Simulation summary

| Formula | Space group | System | measured | Method | Remark | Result |
|---|---|---|---|---|---|---|
| BaSrCdF6 | Imm2 | - | - | DFT (PBEsol) | - | electron effective mass 0.59 electron masses |
| alpha-quartz SiO2 | - | external pressure of 12 GPa | SiO2 (P3221) at ambient pressure: thermal conductivity 7.15 W/(m K) (powder, 295 K), thermal conductivity 6.21 W/(m K) (in the basal plane, 300 K, TPRC recommended value from measurements); SiO2 (quartz, P3121) at ambient pressure: thermal conductivity 10 W/(m K) (single crystal, along c, 300 K) | r2SCAN meta-GGA | - | lowest optical phonon at the zone centre (negative if imaginary) 160.8 cm⁻¹; mean lattice thermal conductivity at 300 K 16.41 W/(m K); lattice thermal conductivity across the c axis at 300 K 11.13 W/(m K); lattice thermal conductivity along the c axis at 300 K 26.98 W/(m K); mean lattice thermal conductivity at 300 K with a single isotope of each element 16.48 W/(m K) |
| Pb5SSe3Te | I4mm | -0.75% uniaxial deformation along [001] | - | r2SCAN meta-GGA | - | volume 30.2 Å³ per atom |
| AgCu3Al4 | Cmmm | - | - | HSE12s+SOC | - | volume 14.5 Å³ per atom |
| K2Na2SeTe | P4mm | - | - | PET-MAD-S 1.6 (machine-learned potential) | without LO-TO splitting | highest zone-center phonon 207 cm⁻¹ |
| GaAlBP3 | P3m1 | - | - | DFT-LDA | - | elastic constant C13 56.88 GPa; elastic constant C33 253.2 GPa; elastic constant C44 52.38 GPa; Poisson's ratio (Hill average) 0.256; Vickers hardness (empirical estimate) 9.177 GPa; longitudinal speed of sound in a polycrystal 7.566 km/s |
| NbIr3 | Pm-3m | +3% uniaxial strain along [110], other dimensions held | - | rev-vdW-DF2 | - | density of states within about 0.2 eV of the Fermi level 0.433 states/eV per atom; mean Fermi velocity 5.755 10⁵ m/s; energy relative to the unstrained cell 24.00 meV/atom; uniaxial stress, positive in tension 16.43 GPa |
| YSi2TaO8 | I-4m2 | - | - | HSE06 hybrid DFT | - | theoretical band gap 5.04 eV |
| TaN | Pm-3m | - | - | HSE06 hybrid DFT | - | density of states within about 0.4 eV of the Fermi level 0.530 states/eV per atom |
| ScMn2Si2 | I4/mmm | - | - | HISS | doubtful; without LO-TO splitting | highest zone-center phonon 509 cm⁻¹ |
| Sn3AuN | Pm-3m | - | - | MACE-MPA-0 (machine-learned potential) | - | elastic constant C11 85.77 GPa; elastic constant C12 60.84 GPa; elastic constant C44 -2.15 GPa |
| VInAsF6 | P3 | same cell size and shape as VInSbF6 | - | PBEsol+DMFT | - | largest lasting moment of a d shell in the paramagnet 2.973 μB; largest instantaneous moment of a d shell 3.005 μB |